Simulation summary

With HSE06 hybrid DFT, we obtain for rhombohedral ZnGeH₆ (#148) (remark: doubtful: it includes the strain energy of another functional's geometry) a formation energy from the elements of 0.36 eV/atom.
Calculations on tetragonal FeLuNO (#123) with LDA+U yield a density of states N(E) averaged over approximately E_F ± 0.2 eV of 0.479 states/eV per atom, a Fermi-surface average of v_F of 2.796 10⁵ m/s, a spin polarization near E_F of -99.85 % and a largest on-site spin moment of 3.656 μ_B.
With SCAN, we obtain for MnRu3Al2 (P4/mmm) (remark: not the ground state) a density of states N(E) averaged over approximately E_F ± 0.2 eV of 0.457 states/eV per atom, a spin polarization near E_F of 19.28 % and a largest on-site spin moment of 2.913 μ_B.
Calculations on trigonal WInLaO₆ (#149) with PET-OMat-S (machine-learned potential) yield a B_0 of 122 GPa.
Calculations on orthorhombic C₂N₂S₃ (#62) (pressurized to 4 GPa) with GW (G₀W₀@PBEsol) yield a theoretical direct band gap of 4.246 eV.
With DFT (PBEsol), we obtain for monoclinic Ga₃Fe₇ (#12) a density of states N(E) averaged over approximately E_F ± 0.2 eV of 0.628 states/eV per atom, a spin polarization near E_F of -39.10 %, a polycrystalline shear modulus in the Voigt-Reuss-Hill approximation of 64.82 GPa, an E_Hill of 173.9 GPa, a largest on-site spin moment of 2.323 μ_B and a polycrystalline Poisson's ratio ν (Hill average) of 0.341.
Calculations on NaO3I (R3m) with HSE06 hybrid DFT yield a theoretical direct band gap of 3.337 eV.
Calculations on rhombohedral In₂YKCl₆ (#146) (strained +1.5% in shear between [11̄00] and [0001]) with SCAN yield a theoretical direct band gap of 4.310 eV.
Calculations on tetragonal Bi₂OS₂ (#129) (-2.25% (001) biaxial strain, out-of-plane dimension fixed) with HSE06+D3 yield a theoretical direct band gap of 1.293 eV, a strain energy per atom of 17.11 meV/atom and an average in-plane normal stress (+ tensile, − compressive) of -5.698 GPa. As measured, Bi2OS2 (P4/nmm) has an optical gap of 0.99 eV (from a Tauc plot that assumes a direct transition, at an unstated temperature, by diffuse reflectance, on a powder).
With MACE-MPA-0 (machine-learned potential), we obtain for monoclinic In₂Ag₂Au₇ (#12) (uniaxial strain ∥ [001]: +0.5%) a volume of 20.0 A^3/atom.
With HSE06 hybrid DFT, we obtain for trigonal NbLiO₃ a theoretical direct band gap of 5.000 eV. Experiment gives it a smallest direct gap of 3.8 eV (single crystal, optical absorption).
With DFT (PBEsol), we obtain for tetragonal Al₄V (#87) a lowest optical phonon frequency at Γ (imaginary shown as negative) of 220.6 cm-1.
Calculations on rhombohedral V₂MgO₄ (#160) with PET-OMat-S (machine-learned potential) (remark: not the ground state) yield a B_0 of 160 GPa.
With DFT-LDA, we obtain for Ti2Ir2CoCuAl2 (P-4m2) (spins parallel) a volume of 13.2 A^3/atom.
Calculations on rhombohedral YAg₂NaCl₆ (#146) with r2SCAN meta-GGA yield a lowest optical phonon frequency at Γ (imaginary shown as negative) of 45.99 cm-1.
With DFT (PBEsol), we obtain for rhombohedral Ni₃Mg₅O₈ (#166) (120° magnetic order) a largest on-site spin moment of 1.538 μ_B and a ΔE with respect to the FM-start solution of 23.07 meV per Ni atom.